DFT results

As measured, NiF2 (P42/mnm) has a cohesive energy of 4.26 eV per atom (heats of formation). Within RPA, rutile NiF2 (space group P42/mnm) (on the r2SCAN+U structure) is found to have a cohesive energy of 4.03 eV per atom.

When MgTa2O6 (P42/mnm) is measured, the static permittivity is 28 (powder, microwave dielectric measurement). Within PBEsol, trirutile MgTa2O6 is found to have a static permittivity of 32.

Within MS2, skutterudite RhAs3 is found to have a calculated band gap of 0.0 eV.

Experimentally, LaAlO3 (R-3c) has a volume of 11.05 Å³/atom (diffraction). Within BLYP, rhombohedral perovskite LaAlO3 is found to have a volume of 12 Å³ per atom.

CdSb (space group Pbca) was studied in OFR2, where its elastic constant C33 equals 75.7 GPa, its elastic constant C44 equals 14.3 GPa and its elastic constant C66 equals 23.3 GPa.

Measurements on Si (Fd-3m) find a C33 of 165.7 GPa (single crystal, literature standard; sample axes, axes 1 and 2 not cube axes) and a C44 of 80 GPa (cubic). Si was studied in PBE0, where its elastic constant C33 equals 170 GPa, its elastic constant C44 equals 82.2 GPa and its elastic constant C66 equals 82.2 GPa.

In the lab, CoAl (Pm-3m) shows a bulk modulus of 162 GPa. Within optB88-vdW, B2 CoAl (space group Pm-3m) is found to have a bulk modulus of 182 GPa.

As measured, MnCl2 (R-3m) has a = 3.711 Å (hexagonal). Within r²SCAN, scacchite (MnCl2) (space group R-3m) is found to have a lattice constant a of 3.686 Å and a lattice constant c of 18.174 Å.

As measured, TmAu (Pm-3m) has a volume of 21.73 Å³/atom (diffraction). CsCl-type TmAu was studied in vdW-DF3-opt2, where its volume equals 22 Å³ per atom.

Within MS2, Ba3InS4Cl (space group I4/mcm) is found to have an energy of formation of -2.0 eV per atom.

Experiment gives ReCl3 (R-3m) a formation enthalpy of -264 kJ/mol (298 K). Within BEEF-vdW, ReCl3 (space group R-3m) is found to have an energy of formation of -0.8 eV per atom.

In the lab, AgBr (Fm-3m) shows a shear modulus of 9 GPa (rocksalt), a Young's modulus of 25.3 GPa, a Poisson's ratio of 0.399, a C11 of 56.3 GPa (rock-salt, single crystal, 300 K) and a C12 of 33 GPa (rock-salt, single crystal, 300 K). Within PBEsol, rocksalt AgBr is found to have an isotropic shear modulus of 10.5 GPa, an isotropic Young's modulus of 29.5 GPa, an isotropic Poisson's ratio of 0.406, an elastic constant C11 of 77.8 GPa, an elastic constant C12 of 39.6 GPa and an elastic constant C13 of 39.6 GPa.